Simulation summary

We ran r²SCAN on rhombohedral B7As3Sb4 (R3) and found that its volume is 16.1 Å³ per atom.
We ran PET-MAD-S 1.6 (machine-learned potential) on Pt10InPb (Pmmm) and found that its bulk modulus is 184 GPa.
We ran HSE06 on rock-salt PbPo and found that its computed band gap is 0.60 eV.
We ran PBEsol on cotunnite HfO2 ((001)-plane biaxial strain: -3%) (remark: doubtful) and found that its hole mass (harmonic mean over directions) is 1.151 m_e.
We ran RPA@PBEsol on cubic HfMo2Mn (F-43m) (remark: doubtful: it includes the strain energy of another functional's geometry) and found that its formation energy is -0.04 eV per atom.
When monoclinic SnAsS3 (C2/m) is calculated with evGW0@r2SCAN, the onset of strong absorption (10 per μm) is 2.567 eV, the reflectance at 589 nm is 30.57 %, the refractive index at 589 nm is 3.473 and the extinction coefficient at 193 nm is 2.008.
When CoTeCl (C2/m) is calculated with MS-B86bl, the electron effective mass is 0.77 electron masses.
We ran r²SCAN on monoclinic ZrTa3Si3Ge (Pm) and found that its mean distance from the Ta site to its 7 nearest neighbours is 2.678 Å.
When Ca6SnSiO2 (P4/mmm) is calculated with SevenNet-l3i5 (machine-learned potential) (remark: without LO-TO splitting), the highest zone-center phonon is 306 cm⁻¹.
We ran PBEsol on cubic Ti6GeSb (Pm-3) and found that its formation energy is -0.45 eV per atom.
We ran r²SCAN on tetragonal YTiGe (P4/nmm) and found that its formation energy is -0.80 eV per atom.
We ran HSE06 on orthorhombic Y2Sc2BiSe3 (Cmmm) (same cell size and shape as Y2Sc2BiTe3) and found that its computed band gap is 0.00 eV.
When MgP2O6 (P-31m) is calculated with vdW-DF2, the volume is 9.2 Å³ per atom.
When monoclinic C2N2O6S2 (C2/c) (under an applied pressure of 6 GPa) is calculated with rVV10 (remark: doubtful), the hole mass (harmonic mean over directions) is 4.530 m_e.
When Cd5ZnS2Te4 (Cm) (+1.5% biaxial strain in the (001) plane) is calculated with PBEsol, the electron effective mass is 0.06 electron masses.
We ran HISS on orthorhombic Hf3SiO (Cmcm) and found that its density of states within about 0.2 eV of the Fermi level is 0.178 states/eV per atom.
We ran HSE06 on B2 CoSi (collinear AFM, moments changing sign from one (001) plane to the next) and found that its computed band gap is 0.00 eV.
When trigonal PbHg3SSe3 (P3m1) ((0001)-plane biaxial strain: -4.5%) is calculated with HSE06, the computed smallest direct gap is 0.630 eV, the energy relative to the unstrained cell is 31.57 meV/atom and the mean in-plane stress, positive in tension is -3.752 GPa.
When orthorhombic Hf3TiTa4Si4 (Amm2) (-3% axial strain in the [010] direction) is calculated with TPSS, the density of states within about 0.4 eV of the Fermi level is 0.487 states/eV per atom.
We ran HSE06 on tetragonal Ga8As7Sb (I-42m) and found that its computed smallest direct gap is 1.143 eV.
We ran PBEsol on rhombohedral Hf (R-3m) and found that its volume is 21.6 Å³ per atom. Measurements on Hf (P63/mmc) find a volume of 22.35 Å³/atom (diffraction).
When AlTa4W5 (P4/mmm) is calculated with PET-OMAD-S (machine-learned potential), the formation energy is -0.02 eV per atom.
When L12-ordered Au3Cu ((111) biaxial strain, ε∥ = +2%, ε⊥ = 0) is calculated with r²SCAN, the mean in-plane stress, positive in tension is 5.862 GPa.
When cubic Ag (Fm-3m) ((111)-plane biaxial strain: -0.75%) is calculated with HSE06, the computed band gap is 0.00 eV. When unstrained Ag (Fm-3m) is measured, the band gap is 0 eV (a metal, no gap).